DFT results

compound, space group, system, functional, remark, result, observed
SrCa2WN4, Pmn21, -, HSE06, -, computed band gap 3.74 eV, -
Bi3S3O2, I4/mmm, at 1 gigapascals, r²SCAN+D3(BJ), -, volume 20.2 Å³/atom, Bi3S3O2 (I4/mmm) at ambient pressure: volume 20.31 Å³/atom (diffraction)
ReKCsBr6, F-43m, -, LDA+U, not the ground state; doubtful: the gap is so narrow that the bands may be inverted, mean electron effective mass 0.91 m_e, -
Pt2ZrSe5Te, Cm, -, BEEF-vdW, doubtful, mean electron effective mass 0.57 m_e, -
Co2Ta, I4/mmm, -, HSE06, -, computed band gap 0.00 eV, -
zinc telluride, P6_422, -3% (10-10) biaxial strain, PBEsol, -, "hole mass (harmonic mean over directions) 0.091 m_e; energy relative to the unstrained cell 17.06 meV/atom; mean in-plane stress, positive in tension -3.449 GPa", unstrained ZnTe (phase not stated): hole mass 0.6 m_e (directional geometric average mass)
Pt7Mo6, R-3m, -, PET-OMat-S (machine-learned potential), -, formation energy -0.01 eV/atom, -
Co4MoTa, P-3m1, -, r2SCAN, -, density 11.28 g/cm³; mean distance to the nearest neighbour 2.466 Å; lattice constant a 4.740 Å; lattice constant c 7.759 Å; mean distance from the Mo site to its 16 nearest neighbours 2.799 Å, -